Compound & Symmetry & Method & Remark & Debye temperature [K] & lab value \\
\hline
Laves phase CsBi2 & Fd-3m & HSEsol & - & 120 & Debye temperature 123 K (single crystal, calorimetric, low-temperature specific heat) \\
tetragonal silver gallium sulfide & - & PBE0 & - & 265 & Debye temperature 255 K (single crystal) \\
hexagonal CeNi$_2$Al$_3$ & No. 191 & HSE06+D3 & - & 473 & - \\
A15 V3Ir & Pm-3n & PBE0 & - & 542 & Debye temperature 445 K (A15) \\
monoclinic cobalt phosphorus trisulfide (CoPS$_3$) & No. 12 & r²SCANh & - & 292 & - \\
body-centered cubic tungsten & - & PBE0 & - & 411 & Debye temperature 400 K (compiled low-temperature limit) \\
half-Heusler MnNiSb & F-43m & r²SCANh & - & 345 & Debye temperature 312 K (bulk value, inelastic neutron scattering) \\
AlB2-type CrB2 & P6/mmm & r²SCAN0 & - & 1064 & Debye temperature 726 K \\
tetragonal thallium indium ditelluride & No. 140 & HSEsol & - & 152 & Debye temperature 148 K (TlSe type) \\
filled skutterudite LaFe$_4$Sb$_{12}$ & - & PBE0 & perhaps far from converged in the k-mesh & 285 & Debye temperature 315 K (skutterudite, 298 K, from elastic constants, 99% dense) \\
face-centered cubic gold & - & HSEsol & - & 156 & Debye temperature 175 K (resistivity, electrical conductivity) \\
chalcopyrite CdGeAs2 & I-42d & HSE06 & - & 274 & Debye temperature 241 K (calorimetric, specific heat) \\
α-lanthanum sulfide & - & PBE0 & - & 305 & Debye temperature 317 K (α) \\
AlB2-type magnesium diboride & - & HSE06+D3 & - & 1108 & Debye temperature 750 K (AlB2 type, calorimetric, specific heat) \\
chalcopyrite copper indium telluride & - & HSEsol & - & 208 & Debye temperature 191 K (chalcopyrite, calorimetric, 0 K value, low-temperature specific heat) \\
3C-silicon carbide & - & r²SCAN0 & - & 1218 & Debye temperature 1200 K (3C, 300 K) \\
tistarite (titanium(III) oxide) & - & PBE0 & - & 632 & Debye temperature 674 K (corundum, calorimetric) \\
cubic BaSnO3 & Pm-3m & B3LYP & - & 500 & Debye temperature 522 K (cubic, ceramic, from elastic constants, about 95% dense, ultrasonic pulse-echo) \\
bcc chromium & - & r²SCAN0 & - & 547 & Debye temperature 606 K (compiled low-temperature limit) \\
haydeeite (Cu$_3$Mg(OH)$_6$Cl$_2$) & - & HSEsol & - & 445 & - \\
alpha-potassium lutetium tungstate & - & r²SCAN0 & - & 325 & Debye temperature 303 K (calorimetric, T^3 term of the low-temperature heat capacity) \\
rock-salt yttrium monosulfide & No. 225 & r²SCANh & - & 378 & Debye temperature 387 K (NaCl structure, from elastic constants, from measured elastic constants) \\
fluorite-type lutetium dihydride & No. 225 & r²SCAN0 & - & 412 & Debye temperature 361 K \\
α-hafnium & - & B3LYP & - & 265 & Debye temperature 252 K (compiled low-temperature limit) \\
trigonal EuZn$_2$P$_2$ & No. 164 & HSEsol & - & 361 & - \\
cubic yttrium oxide & No. 206 & HSEsol & - & 501 & Debye temperature 451 K \\
tetragonal EuIr$_2$Si$_2$ & No. 139 & B3LYP & - & 347 & Debye temperature 270 K (single crystal, calorimetric, low-temperature specific heat) \\
zinc-blende mercury selenide & - & HSE06 & - & 156 & Debye temperature 151 K (from elastic constants, 10 MHz pulse-echo elastic constants) \\
NiTa2O6 & P42/mnm & HSE06 & - & 504 & - \\
hexagonal EuIn$_2$As$_2$ & No. 194 & HSE06 & - & 254 & - \\
cubic TiRh$_3$ & No. 221 & B3LYP & - & 492 & Debye temperature 526 K (calorimetric) \\
galena (PbS) & Fm-3m & HSEsol & - & 240 & Debye temperature 228 K \\